CoGa2SSe3 (space group P1, no. 1); DFT-r2SCAN (remark: not the ground state); net magnetic moment μ 0.43 μB per atom
MnNiGa (space group P63/mmc, no. 194); DFT-HSE06; net magnetic moment μ 1.42 μB per atom
Sr2Ti2O5 (space group Pmmm, no. 47), cell parameters taken from Ba2Ti2O5; DFT-r2SCAN (remark: doubtful); net magnetic moment μ 0.08 μB per atom
Fe3O4 (iron(II,III) oxide) (space group Cmcm, no. 63); vdW-DF (remark: not the ground state); net magnetic moment μ 1.77 μB per atom; vs lab value: Fe3O4 (cubic inverse spinel, Fd-3m): saturation moment per atom 0.5814 μB